- cubic ZnPbCs2F6 in Fm-3m, #225: DFT-HSE06 total magnetic moment per atom 0.0 μB/atom
- triclinic Co3Rb2F12 in P-1, #2: r2SCAN+U (remark: the magnetic order is undecided) total magnetic moment per atom 0.0 μB/atom
- hexagonal AlTa3C2 in P6_3/mmc, #194: DFT-r2SCAN density 12.43 g/cm^3, signed distance to the hull of all other phases (positive above) -15 meV per atom, DOS(E_F) 0.07 per eV per atom [experiment: density 12.2 g/cm³ (theoretical density from lattice parameters)]
- orthorhombic BaSb2N4 in Pnma, #62: r2SCAN+rVV10 density 7.49 g/cm^3, cohesive energy 3.88 eV per atom
- CdAsO2F in P4/nmm: DFT-r2SCAN bulk elastic modulus 54 GPa
- orthorhombic SrCsBr3 in Cmcm, #63: DD-r2SCANH with spin-orbit coupling DD-r2SCANH minimum direct gap minus fundamental gap 0.00 eV
- orthorhombic TaZrAlO6 in Fdd2, #43: DFT-PBE cell volume per atom 13 Å³/atom
- K4Te2(CO3) in P-6m2: evGW0 from PBE smallest direct gap from eigenvalue self-consistent GW0 3.66 eV
- monoclinic TaThGaO6 in Cm, #8: DFT-r2SCAN formation energy from the elements -3.1 eV per atom
- rhombohedral ordered LiTa0.5Nb0.5O3 in R3, #146: DFT-PBE total magnetic moment per atom 0.0 μB/atom
- rhombohedral Pt7Eu2LaB2 in R-3m, #166: DFT-r2SCAN G-modulus 66 GPa, Young's modulus of elasticity 174 GPa
- orthorhombic RhTaSi in Pnma, #62: DFT-PBE formation energy from the elements -0.8 eV per atom
- TlRhZrS4 in C2/c: DFT-HSE06 calculated bandgap energy 1.4 eV
- orthorhombic Au4CuKS3 in Ibam, #72: r2SCAN+rVV10 formation energy from the elements -0.3 eV per atom
- monoclinic V2PbO6 in C2/m, #12: DFT-r2SCAN total magnetic moment per atom 0.0 μB/atom
- rhombohedral Mg2SiS4 in R-3, #148, no spin: r2SCANh cell volume per atom 25 Å³/atom
- TiFe2C in P4/nmm: r2SCAN+rVV10 formation energy from the elements -0.4 eV per atom
- tetragonal ordered Cs0.5K0.5AuS2 in P4/mbm, #127: DFT-r2SCAN cell volume per atom 27 Å³/atom
- orthorhombic LiRb2AsO4 in Cmc2_1, #36: DFT-r2SCAN total magnetic moment per atom 0.0 μB/atom
- C15 Pt2La in Fd-3m, #227: DFT-PBE cell volume per atom 20 Å³/atom [experiment: volume 19.63 Å³/atom (diffraction)]
- tetragonal Ir2KAs2 in I4/mmm, #139: r2SCAN+rVV10 density 9.01 g/cm^3, signed distance to the hull of all other phases (positive above) -79 meV per atom, cohesive energy 4.95 eV per atom, DOS(E_F) 0.25 per eV per atom
- tetragonal Pd2Ba3O4Br2 in I4/mmm, #139: DFT-HSE06 formation energy from the elements -1.9 eV per atom
- Li2OsTaO6 in R3: DFT-r2SCAN calculated bandgap energy 1.1 eV
- orthorhombic CoTaHf in Fmmm, #69: DFT-r2SCAN total magnetic moment per atom 0.0 μB/atom